According to HSE06, on the structure from r2SCAN+U, spinel CoCr<sub>2</sub>O<sub>4</sub> has an electronic permittivity of 4.71.
At the r2SCAN meta-GGA level, magnesium zinc sulfide (MgZn<sub>2</sub>S<sub>3</sub>) [Cmc2<sub>1</sub>] shows an electronic permittivity of 4.77, a lowest optical vibration at Γ of 75 cm⁻¹, a highest vibration at Γ, with the longitudinal shift of 395 cm⁻¹ and a mean frequency of the polar vibrations of 289 cm⁻¹.
According to r2SCANh, barium lutetium bismuth oxide (Ba<sub>2</sub>LuBiO<sub>6</sub>) [R-3] has an electronic permittivity of 4.26, a lowest optical vibration at Γ of 24 cm⁻¹ and a highest vibration at Γ, with the longitudinal shift of 713 cm⁻¹.
According to r2SCAN meta-GGA, bismuth copper telluride (BiCuTe<sub>2</sub>) [P3m1] has an electronic permittivity of 26.71.
In experiments on CuAlO2 (R-3m), the electronic permittivity is 3.6 (single crystal, along c, refractive index from interference fringes). At the r2SCAN0 level, 2H-CuAlO<sub>2</sub> shows an electronic permittivity of 4.37, a lowest optical vibration at Γ of 70 cm⁻¹ and a highest vibration at Γ, with the longitudinal shift of 917 cm⁻¹.
According to r2SCAN meta-GGA, rubidium zinc oxide (Rb<sub>2</sub>Zn<sub>2</sub>O<sub>3</sub>) [P2<sub>1</sub>/c] has an electronic permittivity of 3.76, a lowest optical vibration at Γ of 55 cm⁻¹, a highest vibration at Γ, with the longitudinal shift of 610 cm⁻¹, a lowest polar vibration of 74 cm⁻¹ and a static birefringence of 0.438.
At the r2SCAN meta-GGA level, gamma-Ca<sub>2</sub>SiO<sub>4</sub> [Pnma] shows an electronic permittivity of 2.82, a lowest optical vibration of 77 cm⁻¹, a highest vibration at Γ, with the longitudinal shift of 1013 cm⁻¹ and a polar coupling factor 1/ε∞ − 1/ε0 of 0.223.
At the HSE06 hybrid DFT level, scandium gallium oxide (ScGaO<sub>3</sub>) [C2/m] shows an electronic permittivity of 3.60, a lowest optical vibration at Γ of 98 cm⁻¹ and a highest vibration at Γ, with the longitudinal shift of 807 cm⁻¹.
According to HSE06, on the structure from r2SCAN+U, magnesium manganese fluoride (MgMnF<sub>5</sub>) [C2/c] has an electronic permittivity of 2.25.
Experiment gives La2O3 (P-3m1) an electronic permittivity of 4 (refractive index squared). At the r2SCAN meta-GGA level, bixbyite La<sub>2</sub>O<sub>3</sub> shows an electronic permittivity of 3.99, a lowest optical vibration at Γ of 76 cm⁻¹, a highest vibration at Γ, with the longitudinal shift of 538 cm⁻¹ and a mean frequency of the polar vibrations of 243 cm⁻¹.
According to HSE06 hybrid DFT, In2SiO5 [C2/c] has an electronic permittivity of 3.35, a lowest optical vibration at Γ of 79 cm⁻¹ and a highest vibration at Γ, with the longitudinal shift of 1031 cm⁻¹.
According to HSE06 hybrid DFT, β-AgVO3 [Cm] has an electronic permittivity of 4.25, a lowest optical vibration at Γ of 20 cm⁻¹ and a highest vibration at Γ, with the longitudinal shift of 1022 cm⁻¹.